Computed values

At the MACE-MPA-0 (machine-learned potential) level, MnAgNaTe2 [Cm, No. 8] (under an applied pressure of 1.5 GPa) shows a volume of 27.0 A^3/atom.
At the PBEsol level, Hg4Cd3Se2Te5 [R3m, No. 160] shows a volume of 32.7 A^3/atom.
At the HSE06 level, Hf2C [P-3m1, No. 164] shows a volume of 16.6 A^3/atom.
According to r2SCAN, Ga4ZnAs4S [R3m, No. 160] has a volume of 22.2 A^3/atom.
At the HSE06 level, SrB2PtO6 [R-3, No. 148] shows a volume of 11.5 A^3/atom.
According to r2SCAN, Ba2SH2 [I4/mmm, No. 139] has a volume of 22.8 A^3/atom.
At the HSE06+D3(BJ) level, In3BN2Sb2 [Pm, No. 6] shows a volume of 19.6 A^3/atom.
According to rev-vdW-DF2, NiCoCl6 [P-31m, No. 162] (+3% uniaxial deformation along [0001]) has a volume of 21.6 A^3/atom.
According to PBEsol, RhCoF6 [R-3, No. 148] has a volume of 11.9 A^3/atom.
According to LDA, CaLaSe2 [P4/mmm] (+1.5% biaxial strain in the (001) plane) has a volume of 26.6 A^3/atom.
According to rev-vdW-DF2, NbZrHf2S8 [P3m1, No. 156] (+1.6% uniaxial deformation along [1-100]) has a volume of 21.6 A^3/atom.
According to rVV10, ReWNb2Te8 [Pmm2, No. 25] has a volume of 27.2 A^3/atom.
At the r2SCAN level, PbTa3 [I-42m, No. 121] (-1.5% biaxial strain parallel to (110)) shows a volume of 19.6 A^3/atom.
According to AM05, NiPtRhOs [Pmmm, No. 47] has a volume of 13.2 A^3/atom.
According to SevenNet-l3i5 (machine-learned potential), Ni2FeMn [Pmmm, No. 47] (remark: not the ground state) has a volume of 11.3 A^3/atom.
According to PET-MAD-S 1.6 (machine-learned potential), Ca2In [Pnma] has a volume of 32.0 A^3/atom. Measurements on it find a volume of 32.53 Å³/atom (diffraction).
At the HSE06 level, Sr2AgSb [Fm-3m] shows a volume of 31.7 A^3/atom.
According to PBEsol, SiP2O7 [P63/m, No. 176] (+2% biaxial strain parallel to (0001)) has a volume of 12.1 A^3/atom. Experimentally, unstrained SiP2O7 (P21/c) has a volume of 11.01 Å³/atom (diffraction).
According to r2SCAN, CdHgZnS3 [P3m1] has a volume of 23.6 A^3/atom.
At the PBEsol level, Ir4FeCa2Ge3 [P-4m2, No. 115] shows a volume of 17.4 A^3/atom.
According to rVV10, C18H10Br2N2O4 [P21/c, No. 14] (under an applied pressure of 1 GPa) has a volume of 10.5 A^3/atom. Experiment gives C18H10Br2N2O4 (P21/c) at ambient pressure a volume of 11.16 Å³/atom (300 K, diffraction).
According to r2SCAN, Pd3Mo [P63/mmc, No. 194] has a volume of 14.9 A^3/atom.
According to rev-vdW-DF2, Mg2Ge5ZnO8 [P4mm, No. 99] (under an applied pressure of 2 GPa) has a volume of 13.4 A^3/atom.
At the rVV10 level, WNb2TiSe8 [Pmm2, No. 25] shows a volume of 22.6 A^3/atom.
According to r2SCAN, Fe2MoB4 [Immm, No. 71] (-2% biaxial strain parallel to (001)) has a volume of 8.0 A^3/atom. Measurements on unstrained Fe2MoB4 (Immm) find a volume of 8.47 Å³/atom (diffraction).
According to Stillinger-Weber (force field), Hg2Cd2Te3S [P1, No. 1] (-2% uniaxial deformation along [001]) has a volume of 31.2 A^3/atom.
According to PET-OMAD-S (machine-learned potential), In4GaScAs6 [Pmm2] has a volume of 27.2 A^3/atom.
According to r2SCAN+rVV10, Pt3ReS8 [C2/m, No. 12] has a volume of 18.5 A^3/atom.
At the SCAN level, MgNi2Al [P63/mmc] shows a volume of 13.5 A^3/atom.
According to r2SCAN, chalcopyrite MgSiP2 [I-42d] (-0.5% uniaxial strain along [100]) has a volume of 20.8 A^3/atom. In experiments on unstrained MgSiP2 (I-42d), the volume is 20.65 Å³/atom (diffraction).
According to r2SCAN, β-TaNO [P21/c] (at 15 GPa) has a volume of 10.2 A^3/atom. In experiments on TaNO (P21/c) at ambient pressure, the volume is 10.66 Å³/atom (diffraction).
At the SOGGA level, Ni6VTa [Pmm2, No. 25] shows a volume of 11.3 A^3/atom.